{"formula": "TiSnSe₄", "sg": "No. 10", "case": "atomically thin sheet, 1L", "xc": "PBE+D3(BJ)", "cleavage energy [J m-2]": 0.42}
{"formula": "Y3In2Al2GaN8", "sg": "Cm", "case": "neutral N vacancy (next to 2 Al, 1 Ga and 3 Y), 32-atom cell, from the pure elements", "xc": "GGA-PBEsol", "defect formation energy [eV]": 3.19}
{"formula": "L12 AgAu₃", "sg": "No. 221", "xc": "PET-OMat-S (machine-learned potential)", "Hill shear modulus [GPa]": 17.55, "polycrystalline Young's modulus (Hill) [GPa]": 50.25, "ΔE_mix vs. Fm3̄m Ag and Fm3̄m Au [meV/atom]": -57.42}
{"formula": "TaNbN₂", "sg": "No. 51", "case": "neutral nitrogen monovacancy (V_N) (next to 4 Nb and 2 Ta), 32-atom simulation cell, with respect to the elemental phases", "xc": "PET-OMat-S (machine-learned potential)", "defect formation energy [eV]": 2.01}
{"formula": "Sb4Se3Te3", "case": "P substituting for Se (site 3 of 3) in a sheet, 1 in 6", "xc": "SCAN", "remark": "doubtful: it includes the strain energy of another functional's geometry", "substitution energy [eV]": 1.52}
{"formula": "MgCdHgZnTe₄", "sg": "No. 82", "xc": "PET-OMat-S (machine-learned potential)", "bulk modulus [GPa]": 36}
{"formula": "WMo₃N₄", "sg": "No. 164", "xc": "GGA-PBEsol", "density of states N(E) averaged over approximately E_F ± 0.4 eV [states/eV per atom]": 0.411}
{"formula": "rhombohedral graphite (C)", "sg": "R-3m", "case": "sheet, 2 layers", "xc": "LDA", "remark": "doubtful", "WF [eV]": 4.52, "lab value": "C (P63/mmc): work function 4.8 eV (film, 7 layers, Kelvin probe force microscopy in ultra-high vacuum)"}